First-principles data

Task: estimate the PBE+D3(BJ) result for a two-dimensional (2D) nanosheet of BiSbSeTe₂ (P2₁/m) (2 layers).
Answer: ionisation energy 4.89 eV

Task: estimate the LDA result for the rock-salt ScN(001) surface (9.0 Å film) (remark: doubtful: it includes the strain energy of another functional's geometry).
Answer: specific surface energy 1.52 J/m^2

Q: What does HSE06 give for the CuPt-type InAlP₂(11-20) surface (8.1 Å film)?
A: The computed band-gap energy is 2.18 eV.
As measured, Al0.5In0.5P (alloy, F-43m) has a smallest direct gap of 2.61 eV (film, 6e+17 carriers per cm³, p-type cladding layer in laser structure, photoreflectance).

Task: estimate the HSE06@PBE result for the (100) surface of InGaP2 (Pmn21) (6.0 Å film).
Answer: ionisation energy 5.72 eV

Q: What does r2SCAN give for O replacing C (site 2 of 3) in Hf₂Ta₃C₅ (R-3m) (20% O)?
A: The cell length a is 3.197 Å, the c lattice constant is 39.30 Å, the average distance from the impurity site to the 6 nearest atoms is 2.351 Å and the relative change in mean atomic volume is -0.074 %.

Task: estimate the r2SCAN result for the monoclinic NaOH(010) surface (8.4 Å film).
Answer: ionisation energy 4.43 eV

Task: estimate the HSE06 result for the CdHg₄S₅(100) surface (Imm2) (8.3 Å film).
Answer: computed band-gap energy 1.74 eV

Task: estimate the rVV10 result for N replacing Se in MoSeTe (P-6m2) (1 in 8) (remark: doubtful: the moment doesn't fit the electron count, so bands are partly filled on this k-mesh).
Answer: net spin magnetic moment per cell 0.713 μB and largest local spin magnetic moment μ_spin 0.089 μB

Q: What does PBE give for the (100) surface of CdZn4S5 (I-4m2) (3.9 Å film)?
A: The computed band-gap energy is 2.41 eV.
As measured, CdZn4S5 (alloy, F-43m) has a band gap of 3.25 eV (film, 190 nm, optical absorption).

Q: What does PBE give for the WGe₂(001) surface (I4/mmm) (12.3 Å film)?
A: The work function φ is 4.31 eV.

Task: estimate the PBE result for the BaSiN₂(001) surface (Cmce) (7.6 Å film).
Answer: CBM depth below vacuum 1.22 eV

Q: What does HSE06@PBE give for a neutral Ga vacancy in InGa₂N₃ (I-4m2) (under +2% of biaxial strain in the (001) plane (on the ordered crystal's own axes), 30-atom cell) (remark: doubtful)?
A: The computed maximum bandgap in the neighbourhood of the Fermi energy is 0.485 eV.